compound, symmetry, case, experiment, functional, remark, result
As1 Li1 Na2 Se4, I-4, -, -, DD-r2SCANH, -, computed minimum direct band gap 2.430 eV; median ħω of optical transitions 6.780 eV
Ge3 O8 Pb1, C2/m, under uniaxial strain of +1.6% in the [010] direction, -, HSE06@PBE, -, computed minimum direct band gap 1.918 eV
Li1 Se2 V1, R3m, +0.75% equibiaxial strain in (0001), -, mBJ, -, computed minimum direct band gap 0.586 eV
Pb4Cd2O4BrCl3, P1, +1.5% biaxial strain in the (010) plane, -, HSE06, -, computed minimum direct band gap 3.396 eV; directionally averaged hole effective mass (harmonic mean) 1.458 m_0
C8H4I2O2, C2/c, in the unit cell of C8H4Br2O2, -, DD-r2SCANH+SOC, -, computed minimum direct band gap 5.516 eV
Al1 Ga1 O8 V2, Cm, in the unit cell of AlGaNb2O8, -, HSE06, -, computed minimum direct band gap 3.595 eV
Co1 H6 Na1 Pb1, Cm, -, -, r²SCAN, -, computed minimum direct band gap 2.111 eV
Se, C2/c, -, Se (P3221): smallest direct gap = 1.95 eV (at an unstated temperature), HSE06+D3(BJ), doubtful: the cell may not be fully relaxed, computed minimum direct band gap 1.831 eV
Ag1 O7 Sc1 V2, C2, -, -, DD-r2SCANH, -, computed minimum direct band gap 4.248 eV
Hf2 S4 Se2 Sn1, P3m1, "under biaxial strain of +1.5% in the (0001) plane, other dimensions fixed", -, rev-vdW-DF2, -, computed minimum direct band gap 1.240 eV
As1 S2 Sb2, C2/m, "under biaxial strain of +4.5% in the (100) plane, other dimensions fixed", -, r²SCAN, -, computed minimum direct band gap 0.728 eV
Th4N2As2SO, C222, -, -, sX-LDA, -, computed minimum direct band gap 0.593 eV; median ħω of optical transitions 3.442 eV